With r2SCAN+U, we obtain for Magnéli phase Ti6O11 (P-1) a volume of 10.7 Å^3/atom. Experimentally, it has a volume of 10.52 Å³/atom (diffraction).

With r²SCAN, we obtain for AlRuMnZr3O (F-43m) a net magnetization of 0.00 μ_B/atom.

Calculations on Cr3VB8 (R-3m) with r²SCAN yield a density of 5.14 g/cm^3, a decomposition energy (negative if stable) of 37 meV/atom, a cohesion energy of 5.81 eV per atom and an electronic density of states at the Fermi level N(E_F) of 0.31 per eV per atom.

Calculations on a (1 1 -2) slab of CrVTiZrGe2 (P21/m) with r²SCAN yield a work function Φ of 4.23 eV.

Calculations on ZnHg2O2 (C2) with r²SCAN yield a shear modulus of 19 GPa and a Young's modulus E of 52 GPa.

With r²SCAN, we obtain for TbH3 (P213) a ΔE_f of -0.66 eV per atom.

Calculations on Fe2SiO4 (I-42d) with r²SCAN yield a ΔE_f of -1.99 eV per atom. Experiment gives Fe2SiO4 (fayalite, Pnma) a formation enthalpy of -1479.9 kJ/mol (298 K).

Calculations on Mg4MnV3P4O17HF3 (P1) with r2SCAN+U yield a ΔE_f of -2.70 eV per atom.

Calculations on NaCuMnGeO4 (P2/c) with r2SCAN+U yield a calculated energy band gap of 1.54 eV.

Calculations on ZnRb2Sb2Te5 (Pnnm) with HSEsol yield a volume of 35.9 Å^3/atom.

With r2SCAN+rVV10, we obtain for ReTeS (F-43m) a ΔE_f of -0.45 eV per atom.

Calculations on WNi2O5 (P-1) with r2SCAN+U yield a volume of 10.5 Å^3/atom.

With r²SCAN, we obtain for SrNbWTe5 (Pm) a net magnetization of 0.03 μ_B/atom.

With r²SCAN, we obtain for Gd2MoO5 (C2/m) a ΔE_f of -3.17 eV per atom.

With r2SCAN+rVV10, we obtain for BiAl4Sc (I4/mmm) a density of 4.83 g/cm^3, a cohesion energy of 3.91 eV per atom and an electronic density of states at the Fermi level N(E_F) of 0.292 per eV per atom.

Calculations on LiK2Sb3O9 (P-3) with HSE yield a calculated energy band gap of 4.11 eV.

With r²SCAN, we obtain for Mn3Ge5 (P-4n2) a density of 7.28 g/cm^3, a decomposition energy (negative if stable) of 151 meV/atom, a cohesion energy of 3.60 eV per atom and an electronic density of states at the Fermi level N(E_F) of 0.56 per eV per atom.

With r²SCAN, we obtain for a (1 1 0) slab of IrCo3Zn2S8 (P4332) (spin-restricted) (remark: may be polar) a surface energy σ of 1.09 J/m².

With r²SCAN, we obtain for NaAgSn2F10·2H2O (C2/m) a net magnetization of 0.00 μ_B/atom.

With r²SCAN, we obtain for CoZn2In (P21/c) a ΔE_f of 0.00 eV per atom.

With derived from diffusion Monte Carlo on cohesion (with LDA's fixed nodes) and from the RPA on formation and cohesion (on r2SCAN's orbitals), we obtain for AsF5 (R32) a RPA underestimation of the cohesive energy of 0.27 eV per atom.

With HSE, we obtain for AlGa5In4Cu10S20 (I-4) (carriers: electrons) a HSE06 conduction-band effective mass in the light-mass direction of 0.20 m0, a maximum eigenvalue of the electron effective mass tensor at the HSE06 level of 0.21 m0, an assured conduction-band density of states effective mass at the HSE06 level of 0.19 m0, a HSE06 Fermi surface complexity factor for electrons of 0.9, an assured electron complexity factor (HSE06) of 0.9 and a smallest HSE06 direct gap between the first and second conduction bands near the band edge of 1.25 eV.

With r2SCAN+U, we obtain for NiLu2O4 (Cccm) a net magnetization of 0.00 μ_B/atom.

Calculations on MnNiLa2O6 (P321) with r2SCAN+U yield a density of 6.75 g/cm^3.

With r²SCAN, we obtain for NbKF6 (Fm-3m) a density of 2.17 g/cm^3, a decomposition energy (negative if stable) of 13 meV/atom and a cohesion energy of 4.96 eV per atom.

Calculations on LiPb4MnTa5S11 (R3m) with r²SCAN (remark: the magnetic order is undecided) yield a largest site-resolved magnetic moment of 3.86 Bohr magnetons, a μ_0M_s of 0.00 T and a magnitude of the spin polarization at the Fermi level of 0.00 %.

With r²SCAN, we obtain for Ti7Ge (Pnma) (remark: the magnetic order is undecided) a net magnetization of 0.08 μ_B/atom.

Calculations on MoVC2 (R-3m) with r²SCAN yield an incompressibility of 321 GPa.

With r2SCAN+rVV10, we obtain for ZrErSbO5 (Pbcn) (spin-restricted) a volume of 13.5 Å^3/atom.

Calculations on IrTiP (P63mc) with r²SCAN yield a density of 10.20 g/cm^3, a decomposition energy (negative if stable) of 210 meV/atom and a cohesion energy of 5.98 eV per atom.

Calculations on a (10-11) slab of AlFe8 (R-3) with r²SCAN yield a surface energy σ of 2.50 J/m².

With the relaxation of a second structure type (r2SCAN), we obtain for MgGeSb2 (I-42d) a DFT bandgap difference (α-NaFeO2 type minus original structure) of -0.68 eV and a V(α-NaFeO2 type)/V(original phase) − 1 of -20.5 %.